{"formula": "Co2NiRh2CuAl6", "sg": "Pmm2", "xc": "GGA-PBEsol", "mass density [g cm⁻³]": 6.846, "mean distance to the closest neighbouring atom [angstrom]": 2.480, "lattice parameter a [angstrom]": 2.887, "unit-cell parameter b [angstrom]": 4.122, "c [angstrom]": 12.39, "Rh-site bond length averaged over the 14 nearest neighbours [angstrom]": 2.695}
{"formula": "ZrVN2", "sg": "P-3m1, trigonal", "xc": "GGA-PBEsol", "mass density [g cm⁻³]": 6.869, "mean distance to the closest neighbouring atom [angstrom]": 2.136, "lattice parameter a [angstrom]": 2.937, "c [angstrom]": 5.508, "V-site bond length averaged over the 6 nearest neighbours [angstrom]": 2.084}
{"formula": "Ir2GaAs", "sg": "P-6m2, hexagonal", "xc": "GGA-PBE", "mass density [g cm⁻³]": 13.17, "mean distance to the closest neighbouring atom [angstrom]": 2.554, "lattice parameter a [angstrom]": 3.730, "c [angstrom]": 5.535, "As-site bond length averaged over the 6 nearest neighbours [angstrom]": 2.548}
{"formula": "Sn2SSe", "sg": "R-3m, rhombohedral", "case": "R-3m order with 38% unlike pairs", "xc": "GGA-PBEsol", "mass density [g cm⁻³]": 5.795, "mean distance to the closest neighbouring atom [angstrom]": 2.907, "lattice parameter a [angstrom]": 4.136, "c [angstrom]": 80.87}
{"formula": "Be3CdS3Se", "sg": "R3m", "xc": "GGA-PBEsol", "mass density [g cm⁻³]": 3.825, "mean distance to the closest neighbouring atom [angstrom]": 2.168, "lattice parameter a [angstrom]": 3.589, "c [angstrom]": 36.73, "Cd-site bond length averaged over the 4 nearest neighbours [angstrom]": 2.519}
{"formula": "BC8 Si", "xc": "GGA-PBE", "mass density [g cm⁻³]": 2.520, "mean distance to the closest neighbouring atom [angstrom]": 2.343, "lattice parameter a [angstrom]": 6.666, "Si-site bond length averaged over the 4 nearest neighbours [angstrom]": 2.384, "experiment": "density 2.559 g/cm³ (Si-III (gamma), cubic, metastable, after pressure release), a = 6.64 Å (dense form, cubic)"}
{"formula": "Mg2B", "sg": "P42/mnm, tetragonal", "xc": "GGA-PBE", "mass density [g cm⁻³]": 1.867, "mean distance to the closest neighbouring atom [angstrom]": 2.338, "lattice parameter a [angstrom]": 5.784, "c [angstrom]": 3.160, "Mg-site bond length averaged over the 3 nearest neighbours [angstrom]": 2.352}
{"formula": "beta-ThAs2", "xc": "r²SCAN", "mass density [g cm⁻³]": 8.721, "mean distance to the closest neighbouring atom [angstrom]": 2.959, "lattice parameter a [angstrom]": 4.106, "c [angstrom]": 8.624, "mean first-shell distance ⟨R⟩ for the As site [angstrom]": 3.027, "experiment": "a = 4.086, c = 8.575 Å (Cu2Sb type)"}
{"formula": "Pb4As2S5Te2", "sg": "R-3m, rhombohedral", "xc": "r²SCAN+rVV10", "mass density [g cm⁻³]": 6.841, "mean distance to the closest neighbouring atom [angstrom]": 2.880, "lattice parameter a [angstrom]": 4.076, "c [angstrom]": 70.55, "As-site bond length averaged over the 6 nearest neighbours [angstrom]": 2.813}
{"formula": "ilmenite-type NaNbO3", "sg": "R-3, rhombohedral", "xc": "GGA-PBEsol", "mass density [g cm⁻³]": 4.252, "mean distance to the closest neighbouring atom [angstrom]": 1.986, "lattice parameter a [angstrom]": 5.330, "c [angstrom]": 15.61, "smallest separation between any niobium atom and another atom [angstrom]": 1.893, "experiment": "a = 5.335, c = 15.611 Å (powder, Powder X-ray Rietveld refinement); NaNbO3 (lueshite, Pbcm): density 4.44 g/cm³"}
{"formula": "Bi2TiWO8", "sg": "C2, monoclinic", "xc": "GGA-PBE", "mass density [g cm⁻³]": 8.093, "mean distance to the closest neighbouring atom [angstrom]": 1.948, "lattice parameter a [angstrom]": 7.118, "unit-cell parameter b [angstrom]": 11.45, "c [angstrom]": 5.049, "lattice angle β of the conventional cell [deg]": 129.2}
{"formula": "Os2AgZn4Ga", "sg": "R-3m, rhombohedral", "xc": "GGA-PBE", "mass density [g cm⁻³]": 11.60, "mean distance to the closest neighbouring atom [angstrom]": 2.640, "lattice parameter a [angstrom]": 4.358, "c [angstrom]": 21.40, "Ag-site bond length averaged over the 8 nearest neighbours [angstrom]": 2.651}
{"formula": "ZrTaV2N4", "sg": "R-3m, rhombohedral", "xc": "GGA-PBEsol", "mass density [g cm⁻³]": 9.080, "mean distance to the closest neighbouring atom [angstrom]": 2.117, "lattice parameter a [angstrom]": 3.053, "c [angstrom]": 29.23, "V-site bond length averaged over the 6 nearest neighbours [angstrom]": 2.098}
{"formula": "Rh3Pd2Ni2", "sg": "R3m", "xc": "GGA-PBE", "mass density [g cm⁻³]": 11.10, "mean distance to the closest neighbouring atom [angstrom]": 2.630, "lattice parameter a [angstrom]": 2.703, "c [angstrom]": 45.32, "Rh-site bond length averaged over the 12 nearest neighbours [angstrom]": 2.697}
{"formula": "Sn2SeTe", "sg": "R-3m", "xc": "GGA-PBE", "mass density [g cm⁻³]": 6.088, "mean distance to the closest neighbouring atom [angstrom]": 3.084, "lattice parameter a [angstrom]": 4.411, "c [angstrom]": 21.56, "Sn-site bond length averaged over the 6 nearest neighbours [angstrom]": 3.118}
{"formula": "La3Tl", "sg": "Pm-3m, cubic", "case": "-1.2% biaxial strain in the (001) plane", "xc": "r²SCAN", "mass density [g cm⁻³]": 8.004, "mean distance to the closest neighbouring atom [angstrom]": 3.541, "shortest Tl–X distance (X in the first shell) [angstrom]": 3.541, "maximum distance from Tl to its first-shell neighbors [angstrom]": 3.587, "(001) out-of-plane strain [%]": 1.352}
{"formula": "RbInTe2", "sg": "I4/mcm, tetragonal", "xc": "GGA-PBEsol", "mass density [g cm⁻³]": 5.350, "mean distance to the closest neighbouring atom [angstrom]": 3.039, "lattice parameter a [angstrom]": 8.770, "c [angstrom]": 7.353, "Rb-site bond length averaged over the 10 nearest neighbours [angstrom]": 3.718}
{"formula": "CsLaFeTaO6", "sg": "F-43m, cubic", "xc": "GGA-PBEsol", "mass density [g cm⁻³]": 7.715, "mean distance to the closest neighbouring atom [angstrom]": 2.165, "lattice parameter a [angstrom]": 8.044, "Cs-site bond length averaged over the 12 nearest neighbours [angstrom]": 2.844}
{"formula": "HfZrS4", "sg": "Pc, monoclinic", "xc": "GGA-PBE", "mass density [g cm⁻³]": 5.491, "mean distance to the closest neighbouring atom [angstrom]": 2.533, "lattice parameter a [angstrom]": 6.091, "unit-cell parameter b [angstrom]": 6.407, "c [angstrom]": 6.167, "lattice angle β of the conventional cell [deg]": 90.35}
{"formula": "Sc2InGaO6", "sg": "R-3, rhombohedral", "case": "R-3 order with 0% unlike pairs", "xc": "GGA-PBEsol", "mass density [g cm⁻³]": 5.389, "mean distance to the closest neighbouring atom [angstrom]": 2.016, "lattice parameter a [angstrom]": 5.292, "c [angstrom]": 28.23}
{"formula": "Ga2LuAlO6", "sg": "R3, rhombohedral", "xc": "GGA-PBEsol", "mass density [g cm⁻³]": 7.175, "mean distance to the closest neighbouring atom [angstrom]": 1.932, "lattice parameter a [angstrom]": 5.081, "c [angstrom]": 13.58, "Lu-site bond length averaged over the 6 nearest neighbours [angstrom]": 2.203}
{"formula": "Sc3BSn", "sg": "Pm-3m, cubic", "xc": "GGA-PBEsol", "mass density [g cm⁻³]": 4.509, "mean distance to the closest neighbouring atom [angstrom]": 2.491, "lattice parameter a [angstrom]": 4.600, "Sn-site bond length averaged over the 12 nearest neighbours [angstrom]": 3.253, "experiment": "a = 4.571 Å (antiperovskite)"}
{"formula": "CoFe", "sg": "P-1, triclinic", "xc": "GGA-PBE", "mass density [g cm⁻³]": 8.368, "mean distance to the closest neighbouring atom [angstrom]": 2.447, "experiment": "CoFe (phase not stated): density 8.3 g/cm³ (Permendur, nominal 50% Co)"}
{"formula": "α′-Ag3In", "case": "+3% uniaxial strain along [001]", "xc": "GGA-PBE", "remark": "doubtful: the k-mesh, or the interpolation on it, may be too coarse", "mass density [g cm⁻³]": 9.567, "mean distance to the closest neighbouring atom [angstrom]": 2.953, "shortest In–X distance (X in the first shell) [angstrom]": 2.953, "maximum distance from In to its first-shell neighbors [angstrom]": 3.020, "average Poisson strain [%]": -1.418}